We ran HSE06 on BiRhS [P213] and found that its calculated band gap is 0.95 eV. We ran r2SCAN on WTa [Cmmm, #65] and found that its calculated band gap is 0.00 eV. When the (114) surface of Hf3Al7Si2 [I-4m2] is calculated with r2SCAN, the surface energy γ is 1.62 J m-2. We ran r²SCAN+rVV10 on the (110) surface of Mg4Cd3ZnTe8 [P-4] and found that its surface energy γ is 0.43 J m-2. We ran r2SCAN on Sc$_3$Se$_4$ [R-3m, #166] and found that its mean atomic volume is 23.6 A^3/atom. When Pd3Cu12Si4 [I-43d] is calculated with r2SCAN, the RMS Fermi velocity v$_F$,rms is 3.11 10⁵ m/s, the a-axis plasma energy ħω_p is 2.50 eV, the plasma frequency along the b axis is 2.50 eV and the ω$_p$,c is 2.50 eV. When Li$_8$O$_7$ [P-6m2, #187] is calculated with r2SCAN, the formation energy is -1.58 eV per atom. We ran r2SCAN on the (22-1) TiZnDy$_6$O$_{12}$ surface [Cm, #8] and found that its surface energy γ is 1.12 J m-2. We ran r²SCANh on AlInZnGeN$_4$ [I-4, #82] and found that its magnetic moment per atom is 0.00 μ_B/atom. When the (10-10) surface of SrSi4O9 [P-6c2] is calculated with r2SCAN (remark: may be polar), the surface energy γ is 1.58 J m-2. When Al$_8$Bi$_8$SrBa$_{15}$O$_{48}$ [R3m, #160] is calculated with r2SCAN (remark: the magnetic order is undecided), the maximum magnetic moment on an individual atom is 0.27 μ_B, the saturation magnetic polarisation J$_s$ is 0.02 T, the magnitude of the spin polarisation P at the Fermi energy is 94 % and the lowest energy among non-FM spin configurations, referenced to FM is 1 meV per magnetic atom. When Cr$_2$Co$_4$O$_9$ [P321, #150] is calculated with r2SCAN, the magnetic moment per atom is 0.00 μ_B/atom. We ran r2SCAN on LiCu2TaS4 [P-42m] and found that its mean atomic volume is 22.8 A^3/atom. We ran r²SCAN+rVV10 on Li2BaSiSe4 [I-42m] and found that its mean atomic volume is 24.8 A^3/atom. We ran r2SCAN on PtPd$_3$I$_4$Br$_4$ [P2$_1$, #4] and found that its B$_0$ is 7 GPa. We ran r2SCAN on Al$_2$GaNi$_2$ [P-3m1, #164] and found that its calculated density is 5.94 g/cm3, its energy above the convex hull of competing phases is -8 meV/atom, its cohesive energy per atom is 4.45 eV per atom and its D(E$_F$) is 0.23 per eV per atom. We ran r²SCAN+rVV10 on InNaSb$_2$ [P2$_1$, #4] and found that its mean atomic volume is 32.4 A^3/atom. We ran vdW-DF-cx on TaPo2Te3 [Cmcm] and found that its formation energy is -0.12 eV per atom. We ran r²SCAN+rVV10 on Mg$_2$TeS [Pna2$_1$, #33] (remark: without LO-TO splitting) and found that its highest-frequency Γ mode without LO–TO splitting is 349 cm-1. When VZn$_2$N$_3$ [Cmc2$_1$, #36] is calculated with r2SCAN, the calculated band gap is 1.46 eV. Experimentally, VZn2N3 (alloy, P63mc) has a band gap of 2.15 eV (film, optical transmittance edge). When Nb$_2$CaO$_4$ [Pbcm, #57] is calculated with r2SCAN, the calculated density is 5.47 g/cm3, the energy above the convex hull of competing phases is 17 meV/atom and the cohesive energy per atom is 6.67 eV per atom. When Sc$_6$O$_5$N [C2/m, #12] is calculated with r²SCAN with the coupling to phonons, the electronic heat capacity coefficient γ$_{el}$ (r2SCAN functional) is 14.05 mJ/(mol K²). When Cu$_3$Pd$_2$ [C2/m, #12] is calculated with r2SCAN, the intrinsic resistivity at 300 K is 2.8 uOhm cm. We ran r²SCAN+rVV10 on Ag2BeGeTe4 [I-4] (temperature: 300) and found that its highest principal lattice thermal conductivity (LTC) at room temperature from an r2SCAN phonon BTE calculation is 1.64 W/(m·K), its mean κ$_{lat}$ at room temperature with no phonon–isotope scattering (r2SCAN phonon BTE) is 1.55 W/(m·K), its four-phonon contribution to the total scattering rate of heat-carrying phonons at room temperature (BTE, r2SCAN) is 24.9 %, its Λ$_{50}$ at room temperature (phonon BTE, r2SCAN) is 38.5 nm, its κ$_{lat}$ along the a axis at room temperature from the phonon Boltzmann equation in r2SCAN is 1.64 W/(m·K) and its κ$_{lat}$,b (300 K, BTE, r2SCAN) is 1.64 W/(m·K).